Calculated properties

* rock salt rubidium iodide (space group Fm-3m), at 3 GPa: rSCAN electron band mass 0.31 m0 [lab value: RbI (Fm-3m) at ambient pressure: electron mass 0.72 m_e (polaron mass, cyclotron resonance)]
* PbS (lead monosulfide), freestanding sheet, same cell size and shape as PbSe: DFT (LDA) theoretical minimum direct band gap 1.542 eV
* orthorhombic CrS4V (space group Cmmm), same cell size and shape as CrMnS4: DFT-PBE ⟨dNN⟩ 2.317 Å, average distance from the V site to its 6 nearest neighbors 2.334 Å
* zinc blende gallium mononitride (space group F-43m): DFT-PBEsol Poisson's ratio (Voigt–Reuss–Hill average) 0.264, theoretical Vickers hardness (Hv, empirical model) 15.66 GPa, polycrystalline longitudinal sound velocity 7.327 km/s, transverse elastic wave velocity in the polycrystal 4.152 km/s, θD^el 608.0 K [lab value: Knoop hardness 1830 kgf/mm² (zincblende); GaN (P63mc): Poisson's ratio 0.18 (single crystal, 298 K), transverse speed of sound 4.444 km/s (single crystal, average of measured single-crystal elastic constants), Debye temperature 653 K (single crystal, from elastic constants, average of measured single-crystal elastic constants); GaN (wurtzite, P63mc): longitudinal speed of sound 8 km/s]
* tetragonal Fe5Ni2Pt3 (space group P4/mmm), -4.5% equibiaxial strain in (100): revPBE D(E) averaged from about 0.2 eV below to about 0.2 eV above EF 0.798 states/eV per atom, spin polarization near the Fermi level -56.24 %, highest spin magnetic moment among all atomic sites 2.828 μB
* HgCdSe2 (space group P3m1), at 3 GPa: Stillinger-Weber (force field) frequency of the lowest Γ-point optical mode (negative values denote imaginary frequencies) 59.56 cm⁻¹
* tetragonal O6Sn5Zn (space group P4mm): optB88-vdW electron band mass 0.39 m0
* HfSSe3Ta, freestanding sheet, -1.6% in-plane biaxial strain: DFT-PBEsol ⟨dNN⟩ 2.526 Å, thickness between the outermost atoms 3.310 Å, d_min(S–first shell) 2.451 Å, longest center-to-vertex distance in the S coordination polyhedron 2.494 Å